Calculated properties

Within PBEsol, TaTi4C5 (R-3m, No. 166) ((0001) plane strained biaxially by -0.75%) is found to have a D(E) averaged from about 0.2 eV below to about 0.2 eV above E_F of 0.221 states/eV per atom, an E_strained − E_unstrained of 2.231 meV atom⁻¹ and an average in-plane stress (σ_xx + σ_yy)/2 (tensile > 0) of -4.633 GPa.
Within PBE, VNbO4 (Pc) (+1.6% biaxial strain in the (001) plane) is found to have a magnetic moment of 0.3 μB per atom.
Mo4SSe7 (Pm, No. 6) (+2% [100] uniaxial strain) was studied in GFN1-xTB (tight binding) (remark: doubtful: it relaxed to a cell whose proportions differ from the given one's by over 8%), where its atomic volume equals 20 Å³ per atom.
Within PBE+D3(BJ), WMoS4 (P21/m) is found to have an atomic volume of 18 Å³ per atom.
Within r2SCAN, Ge3Si5 (P3m1, No. 156) is found to have a theoretical direct gap E_g,dir of 0.898 eV.
α-quartz SiO2 (P3221, No. 154) ((0001) plane strained biaxially by +2%) was studied in BKS (force field), where its atomic volume equals 13 Å³ per atom. In experiments on unstrained SiO2 (P3221), the volume is 12.56 Å³/atom (298 K, diffraction).
MoPtNiAl3 (Amm2, No. 38) (-2.4% [100] uniaxial strain) was studied in r2SCAN, where its atomic volume equals 14 Å³ per atom.
In3GaPAs3 (Pmm2, No. 25) was studied in PBEsol+D3 (remark: doubtful: it includes the strain energy of another functional's geometry), where its E_form equals -0.2 eV/atom.